First-principles data

| crystal | space group | case | functional | remark | result | measured |
|---|---|---|---|---|---|---|
| orthorhombic CdSiAsP | I212121 | - | HSE06 | - | calculated smallest direct gap 1.887 eV | - |
| tetragonal BaCdBiF | P4/nmm | - | revTPSS | - | calculated smallest direct gap 0.274 eV | - |
| trigonal WMoAs2Br2 | P3m1 | - | GW (G0W0@PBEsol) | - | calculated smallest direct gap 1.220 eV | - |
| PbAgAsS4 | I-4 | - | r2SCAN | - | calculated smallest direct gap 1.737 eV | - |
| orthorhombic ScInTe3 | Cmc21 | under uniaxial strain of -4.5% in the [100] direction, other dimensions fixed | LDA | doubtful: the gap is so narrow that the bands may be crossed or inverted | calculated smallest direct gap 0.335 eV | - |
| BeCN2 | I-42d | -0.75% biaxial strain in the (001) plane | HSE06 | - | calculated smallest direct gap 5.882 eV; hole effective mass (harmonic mean over directions) 1.648 m0; energy difference ΔE with respect to the unstrained lattice 0.537 meV/atom; avg. in-plane stress (+ = tension) -0.942 GPa | - |
| orthorhombic ordered MgTe0.2Se0.8 | Immm | under biaxial strain of -1% in the (100) plane | GW (G0W0@r2SCAN) | - | calculated smallest direct gap 2.169 eV | - |
| C18H10F3NO6S4 | P-1 | at 1 GPa | HSE06+D3(BJ) | doubtful: the cell isn't fully relaxed | calculated smallest direct gap 1.797 eV | - |
| Sr2SnO4 | P42/ncm | +1% uniaxial strain along [001], other dimensions held | PBEsol0 | - | calculated smallest direct gap 5.151 eV; optical transition energy (median) 11.25 eV | unstrained Sr2SnO4 (Cmce): optical gap = 4.6 eV (roughly, at an unstated temperature, by optical absorption) |
| SrMoO4 | I4/mcm | - | r2SCAN | - | calculated smallest direct gap 3.212 eV | - |
| triclinic BiPTe2S4 | P1 | - | ωB97X | - | calculated smallest direct gap 6.466 eV | - |
| monoclinic Ga3Al5PAs7 | Pm | - | HSEsol | - | calculated smallest direct gap 1.844 eV | - |
| monoclinic LuCuSSe | C2/m | - | PBEsol | - | calculated smallest direct gap 1.232 eV | - |
| trigonal ZnSiS | P3m1 | using the HgSiS cell parameters | HSE06 | - | calculated smallest direct gap 1.257 eV | - |
| monoclinic Y2Si2O7 (YDS) | P21/m | - | r2SCANh | - | calculated smallest direct gap 6.956 eV | - |
| monoclinic Mg2CdZnS4 | Cm | at p = 6 GPa | ωB97X | - | calculated smallest direct gap 8.255 eV | - |
| triclinic C7H9NO2Se | P1 | under uniaxial strain of +2.4% in the [001] direction | r2SCAN+D3(BJ) | doubtful: the cell isn't fully relaxed | calculated smallest direct gap 4.381 eV | - |
| NaLaHf2O6 | R3 | - | HSE06 | - | calculated smallest direct gap 5.864 eV | - |
| monoclinic ScCuV2O7 | C2 | - | HSE06 | - | calculated smallest direct gap 2.356 eV | - |
| trigonal Ti2Sn2S7Se | P3m1 | using the Hf2Sn2S7Se cell parameters | LDA | - | calculated smallest direct gap 0.294 eV | - |
| monoclinic HfZr2PtS8 | P2/m | using the HfZr2PtSe8 cell parameters | SCAN+rVV10 | - | calculated smallest direct gap 1.657 eV | - |
| monoclinic Rb2BaCd2S4 | C2/m | - | PBEsol | - | calculated smallest direct gap 1.652 eV | - |
| orthorhombic KCu2PSe4 | I222 | - | rSCAN | - | calculated smallest direct gap 0.558 eV | - |
| monoclinic InGaAl2BSb5 | Cm | - | HSE06 | - | calculated smallest direct gap 0.649 eV; hole effective mass (harmonic mean over directions) 0.142 m0 | - |
| orthorhombic GaNbF8 | Amm2 | using the InNbF8 cell parameters | LDA | - | calculated smallest direct gap 3.658 eV | - |
| Mg3ZnGe2Si2O12 | P1 | - | PBEsol | - | calculated smallest direct gap 3.164 eV | - |
| ScInGaAlS6 | R3 | - | PBEsol | - | calculated smallest direct gap 1.518 eV | - |
| triclinic C16H8N2 | P-1 | at p = 3 GPa | HSE06+D3(BJ) | - | calculated smallest direct gap 1.891 eV | - |
| orthorhombic CsPbI3 (caesium lead iodide) | Cmcm | under biaxial strain of +1.6% in the (001) plane | LDA | - | calculated smallest direct gap 2.249 eV | - |
| tetragonal BeAg2SiTe4 | I-42m | - | HSE06 | - | calculated smallest direct gap 0.917 eV | - |
| orthorhombic GaBN2 | Pmma | - | rev-vdW-DF2 | - | calculated smallest direct gap 2.240 eV | - |
| cubic Ba2AlNbO6 (barium aluminum niobate) | Fm-3m | +2% biaxial strain parallel to (111), zero out-of-plane strain | DD-r2SCANH | - | calculated smallest direct gap 5.121 eV | - |